DFT results

Crystal; Symmetry; Method; Calculated energy band gap [eV]; experimental value
disilver carbonate; P2₁/m; DFT-HSE06; 1.9; band gap 2.36 eV (monoclinic, powder, UV-vis diffuse reflectance)
RbTiF₅; C2/m; DFT-r2SCAN; 4.8; -
Ag₃AsBr₆; C2/m; DFT-HSE06; 2.5; -
Ag3SbSe3; R3c; DFT-HSE06; 1.1; -
SrGa₂P₂; P6₃/mmc; DFT-HSE06; 0.6; -
LiCdPS₄; I4̄; r2SCAN+rVV10; 3.1; -
YOBr₂; C2/m; r2SCAN+rVV10; 2.3; -
LiGe₂S; P3̄m1; DFT-HSE06; 0.7; -